formula; symmetry; observed; functional; result
MgZn4S5; R3m; -; SevenNet-0 (machine-learned potential); C44 24.29 GPa
ZnSiN2; P-6m2, No. 187; -; MACE-MPA-0 (machine-learned potential); C44 162.5 GPa
AlSc3GaN5; R3m, No. 160; -; MACE-MPA-0 (machine-learned potential); "C44 109.9 GPa; ν_VRH 0.258; speed of sound (longitudinal, polycrystalline) 8.886 km/s; transverse wave speed cT in a polycrystalline solid 5.078 km/s; elastic Debye temperature θD 766.8 K"
In5N3As2; I-4m2, No. 119; -; PET-OMat-S (machine-learned potential); "C44 34.42 GPa; ν_VRH 0.344; empirically estimated Vickers hardness 4.169 GPa; speed of sound (longitudinal, polycrystalline) 4.359 km/s; transverse wave speed cT in a polycrystalline solid 2.124 km/s; elastic Debye temperature θD 258.4 K"
Sn4Ge2Se3Te3; P3m1, No. 156; -; PET-OMat-S (machine-learned potential); "C44 20.81 GPa; ν_VRH 0.269; speed of sound (longitudinal, polycrystalline) 2.962 km/s; transverse wave speed cT in a polycrystalline solid 1.665 km/s; elastic Debye temperature θD 179.3 K"
PtTaMn6N2; P4/mmm, No. 123; -; PET-OMat-S (machine-learned potential); "C44 82.14 GPa; ν_VRH 0.230; speed of sound (longitudinal, polycrystalline) 4.828 km/s; transverse wave speed cT in a polycrystalline solid 2.858 km/s; elastic Debye temperature θD 418.7 K"
Au; I4/mmm; -; r2SCAN meta-GGA; C44 32.86 GPa
Al2PAs; R3m, No. 160; -; MACE-MPA-0+D3(BJ) (machine-learned potential); "C44 34.00 GPa; ν_VRH 0.325; empirically estimated Vickers hardness 5.760 GPa; speed of sound (longitudinal, polycrystalline) 6.877 km/s; transverse wave speed cT in a polycrystalline solid 3.503 km/s; elastic Debye temperature θD 421.3 K"
VTaB2; R-3m, No. 166; -; PET-OMat-S (machine-learned potential); "C44 188.0 GPa; ν_VRH 0.246; speed of sound (longitudinal, polycrystalline) 6.712 km/s; transverse wave speed cT in a polycrystalline solid 3.893 km/s; elastic Debye temperature θD 578.4 K"
B6N5P; P-6m2, No. 187; -; GFN1-xTB (tight binding); "C44 2.30 GPa; ν_VRH 0.304"
Hf4TaC5; I4/mmm; -; MACE-MPA-0 (machine-learned potential); "C44 208.8 GPa; ν_VRH 0.211; speed of sound (longitudinal, polycrystalline) 6.797 km/s; transverse wave speed cT in a polycrystalline solid 4.115 km/s; elastic Debye temperature θD 587.7 K"
B2 ZnY; Pm-3m, No. 221; C44 47.3 GPa (single crystal, single-crystal measurement), Debye temperature 306.8 K (single crystal, from elastic constants, single-crystal elastic constants); DFT-LDA; "C44 46.62 GPa; ν_VRH 0.288; speed of sound (longitudinal, polycrystalline) 4.406 km/s; transverse wave speed cT in a polycrystalline solid 2.404 km/s; elastic Debye temperature θD 289.5 K"
Bi3Al2In; P3m1, No. 156; -; PET-MAD-S 1.6 (machine-learned potential); "C44 19.41 GPa; ν_VRH 0.273; speed of sound (longitudinal, polycrystalline) 3.354 km/s; transverse wave speed cT in a polycrystalline solid 1.874 km/s; elastic Debye temperature θD 191.3 K"
Cd2AsCl; P3m1, No. 156; -; AM05; C44 5.93 GPa
Mg2Co3Cu3C2; P-4m2; -; MACE-MPA-0 (machine-learned potential); "C44 44.23 GPa; ν_VRH 0.334; speed of sound (longitudinal, polycrystalline) 6.068 km/s; transverse wave speed cT in a polycrystalline solid 3.029 km/s; elastic Debye temperature θD 452.2 K"
FeMoP2; P-3m1, No. 164; -; MACE-MPA-0 (machine-learned potential); "C44 190.0 GPa; ν_VRH 0.299; speed of sound (longitudinal, polycrystalline) 7.155 km/s; transverse wave speed cT in a polycrystalline solid 3.834 km/s; elastic Debye temperature θD 544.5 K"